## Ba2AlAu (Amm2, No. 38)
GGA-PBEsol results
νH: 0.387
polycrystalline longitudinal sound velocity: 2.511 km s⁻¹
aggregate shear-wave velocity VS: 1.080 km s⁻¹
Debye temperature ΘD from the average sound velocity: 112.4 K

## Nb2Ru6B (Fm-3m, No. 225)
HSE results
νH: 0.267
polycrystalline longitudinal sound velocity: 6.978 km s⁻¹
aggregate shear-wave velocity VS: 3.934 km s⁻¹
Debye temperature ΘD from the average sound velocity: 547.7 K

## IrCu2Al (P2/m, No. 10)
GGA-PBEsol results
νH: 0.333
polycrystalline longitudinal sound velocity: 5.152 km s⁻¹
aggregate shear-wave velocity VS: 2.578 km s⁻¹
Debye temperature ΘD from the average sound velocity: 369.1 K

## MgPtPdGa (Pmmm, No. 47)
GGA-PBEsol results
νH: 0.338
polycrystalline longitudinal sound velocity: 4.525 km s⁻¹
aggregate shear-wave velocity VS: 2.241 km s⁻¹
Debye temperature ΘD from the average sound velocity: 305.3 K

## zinc-blende CdSe (F-43m)
PET-OMAD-S (machine-learned potential) results
νH: 0.369
polycrystalline longitudinal sound velocity: 3.538 km s⁻¹
aggregate shear-wave velocity VS: 1.611 km s⁻¹
Debye temperature ΘD from the average sound velocity: 177.8 K
measured: CdSe (P63mc): Poisson's ratio 0.37, longitudinal speed of sound 3.68 km/s (polycrystal, 295 K, ultrasonic pulse-echo), transverse speed of sound 1.59 km/s, Debye temperature 181 K

## rock-salt BaTe (Fm-3m)
GGA-PBEsol results
νH: 0.266
polycrystalline longitudinal sound velocity: 3.260 km s⁻¹
aggregate shear-wave velocity VS: 1.840 km s⁻¹
Debye temperature ΘD from the average sound velocity: 175.5 K

## Ta2PtPd (Cmmm, No. 65)
GGA-PBEsol results
νH: 0.313
polycrystalline longitudinal sound velocity: 4.760 km s⁻¹
aggregate shear-wave velocity VS: 2.484 km s⁻¹
Debye temperature ΘD from the average sound velocity: 329.5 K

## RbKS (F-43m)
GGA-PBEsol results
νH: 0.305
polycrystalline longitudinal sound velocity: 3.506 km s⁻¹
aggregate shear-wave velocity VS: 1.859 km s⁻¹
Debye temperature ΘD from the average sound velocity: 188.2 K

## NaRa2O6I (Fm-3m)
HSE results
νH: 0.260
polycrystalline longitudinal sound velocity: 4.298 km s⁻¹
aggregate shear-wave velocity VS: 2.446 km s⁻¹
Debye temperature ΘD from the average sound velocity: 326.0 K

## Mg3InN (Pm-3m)
GGA-PBEsol results
νH: 0.240
polycrystalline longitudinal sound velocity: 5.806 km s⁻¹
aggregate shear-wave velocity VS: 3.396 km s⁻¹
Debye temperature ΘD from the average sound velocity: 440.3 K

## VMo2SiC4 (P3m1, No. 156)
GGA-PBEsol results
νH: 0.370
polycrystalline longitudinal sound velocity: 7.169 km s⁻¹
aggregate shear-wave velocity VS: 3.260 km s⁻¹
Debye temperature ΘD from the average sound velocity: 482.7 K

## Zn2Sc6O (Fm-3m, No. 225)
HSE results
νH: 0.217
polycrystalline longitudinal sound velocity: 6.102 km s⁻¹
aggregate shear-wave velocity VS: 3.668 km s⁻¹
Debye temperature ΘD from the average sound velocity: 453.8 K

## MgPtPdSi (Pmmm, No. 47)
GGA-PBEsol results
νH: 0.378
polycrystalline longitudinal sound velocity: 4.667 km s⁻¹
aggregate shear-wave velocity VS: 2.066 km s⁻¹
Debye temperature ΘD from the average sound velocity: 285.9 K

## Nb3Sb (Pm-3n, No. 223), pressure: 2 GPa
GGA-PBEsol results
νH: 0.294
polycrystalline longitudinal sound velocity: 5.867 km s⁻¹
aggregate shear-wave velocity VS: 3.168 km s⁻¹
Debye temperature ΘD from the average sound velocity: 403.6 K
measured: Nb3Sb (Pm-3n) at ambient pressure: Debye temperature 345 K (by calorimetry)

## HfTi2Ga (Pmmm)
GGA-PBEsol results
νH: 0.308
polycrystalline longitudinal sound velocity: 4.726 km s⁻¹
aggregate shear-wave velocity VS: 2.490 km s⁻¹
Debye temperature ΘD from the average sound velocity: 322.3 K

## HfZr3C (Pm-3m, No. 221)
DFT-LDA results
νH: 0.304
polycrystalline longitudinal sound velocity: 5.282 km s⁻¹
aggregate shear-wave velocity VS: 2.804 km s⁻¹
Debye temperature ΘD from the average sound velocity: 352.9 K

## ScNbCr4 (F-43m, No. 216)
HSE results
νH: 0.361
polycrystalline longitudinal sound velocity: 6.637 km s⁻¹
aggregate shear-wave velocity VS: 3.091 km s⁻¹
Debye temperature ΘD from the average sound velocity: 431.4 K

## ZrCuInAl (Pmmm, No. 47)
GGA-PBEsol results
νH: 0.252
polycrystalline longitudinal sound velocity: 5.349 km s⁻¹
aggregate shear-wave velocity VS: 3.081 km s⁻¹
Debye temperature ΘD from the average sound velocity: 393.0 K

## HfVB2 (Amm2, No. 38)
GGA-PBEsol results
νH: 0.188
polycrystalline longitudinal sound velocity: 7.013 km s⁻¹
aggregate shear-wave velocity VS: 4.349 km s⁻¹
Debye temperature ΘD from the average sound velocity: 645.8 K

## Sr2YFeO6 (Fm-3m, No. 225)
HSEsol results
remark: not the ground state
νH: 0.298
polycrystalline longitudinal sound velocity: 6.960 km s⁻¹
aggregate shear-wave velocity VS: 3.732 km s⁻¹
Debye temperature ΘD from the average sound velocity: 534.2 K

## CsKTe (F-43m, No. 216)
GGA-PBEsol results
νH: 0.343
polycrystalline longitudinal sound velocity: 2.394 km s⁻¹
aggregate shear-wave velocity VS: 1.171 km s⁻¹
Debye temperature ΘD from the average sound velocity: 105.8 K

## C15 NbCr2
r²SCAN results
νH: 0.391
polycrystalline longitudinal sound velocity: 6.380 km s⁻¹
aggregate shear-wave velocity VS: 2.703 km s⁻¹
Debye temperature ΘD from the average sound velocity: 380.5 K
measured: Poisson's ratio 0.34 (experiment quoted from Chu et al. 1995), Debye temperature 454 K

## face-centered cubic metallic lead
LAK results
νH: 0.377
polycrystalline longitudinal sound velocity: 2.091 km s⁻¹
aggregate shear-wave velocity VS: 0.930 km s⁻¹
Debye temperature ΘD from the average sound velocity: 95.64 K
measured: Poisson's ratio 0.44 (polycrystal, 295 K), longitudinal speed of sound 2.16 km/s (polycrystal, 295 K), transverse speed of sound 690 m/s (polycrystal, 293 K, isotropic, unbounded solid), Debye temperature 88 K (fcc)

## GaVO4 (F-43m)
PBEsol+U results
νH: 0.420
polycrystalline longitudinal sound velocity: 7.076 km s⁻¹
aggregate shear-wave velocity VS: 2.622 km s⁻¹
Debye temperature ΘD from the average sound velocity: 312.9 K